compound; symmetry; case; measured; theory; remark; volume [Å³/atom]
MnCo2Fe8; C2/m; -; -; DFT (PBEsol); -; 11
Hf2TiSiO8; Cmm2; -1% biaxial strain in the (001) plane; -; SevenNet-0 (machine-learned potential); -; 11
PdPb4; Ccce; -; -; DFT (PBEsol); -; 27
Ag2SnSTe2; P3m1; -; -; MACE-MPA-0 (machine-learned potential); -; 25
Ti3VSiC2; Cmcm; -; -; hybrid DFT (HSE06); -; 12
LiNaPb2Cl6; R3; R3 order with 12% unlike pairs; -; DFT (PBEsol); -; 27
Cd2Mg4S3Se3; P3m1; -; -; DFT (r2SCAN); -; 25
Sr2SnI6; R-3m; at 2 GPa; -; r2SCAN+D3(BJ); -; 40
C6F8O4; P-1; at 4.5 GPa; -; HSE06+D3(BJ); -; 10
MnCo2Pt9; P4/mmm; -; -; DFT (r2SCAN); -; 15
Ba2RuZnN; P4/mmm; -; -; r2SCAN+SOC; -; 25
TiCoGe; P-62m; -; -; DFT (r2SCAN); doubtful: it relaxed to a cell whose proportions differ from the given one's by over 8%; 14
NiSnBiSb; Pm; -; -; DFT (PBEsol); -; 29
rock-salt lanthanum monosulfide; Fm-3m; -; volume 25.08 Å³/atom (diffraction); MACE-MPA-0 (machine-learned potential); -; 25
LuRuZn4; F-43m; -; -; DFT (PBEsol); -; 15
VRu4Ge3; I4/mmm; -; -; GAM; -; 14
LiCu4S4; P-3m1; -; -; AM05; -; 15
CO2; R-3m; at 1.5 GPa; CO2 (Pa-3) at ambient pressure: volume 14.82 Å³/atom (150 K, diffraction); PET-OMat-S+D3(BJ) (machine-learned potential); -; 13
Hf3SSe3Te2; Cm; +0.8% biaxial strain in the (100) plane; -; rev-vdW-DF2; -; 27
Pb3SnSe4; C2/m; at 1 GPa; -; MACE-MPA-0 (machine-learned potential); -; 29
PuPd3C; Pm-3m; -; -; DFT (PBEsol); -; 15
TiNbO4; I-4m2; -; -; DFT (LDA); doubtful; 12
Pb3STeSe; C2/m; -; -; r2SCAN+rVV10; -; 30
UCo2; Fd-3m; -; volume 14.16 Å³/atom (diffraction); DFT (PBEsol); -; 13
Nb2CuAl3; R-3m; -; -; hybrid DFT (HSE06); -; 15
W5Ta; P4/mmm; +2% biaxial strain in the (001) plane; -; EAM (force field); -; 17
MgCd3S2Se2; R3m; -; -; hybrid DFT (HSE06); -; 27
Pb3Cd2S5; I4/mmm; -; -; DFT (PBEsol); -; 23
Nb8Ni3Pt; C2/m; -; -; DFT (r2SCAN); -; 16
Ni2AgAl4; R3m; -; -; MACE-MPA-0 (machine-learned potential); -; 15
RuCo4Ni5; P3m1; -; -; DFT (r2SCAN); -; 11
NiCo2Ge2; P4/mbm; -; -; DFT (PBEsol); -; 12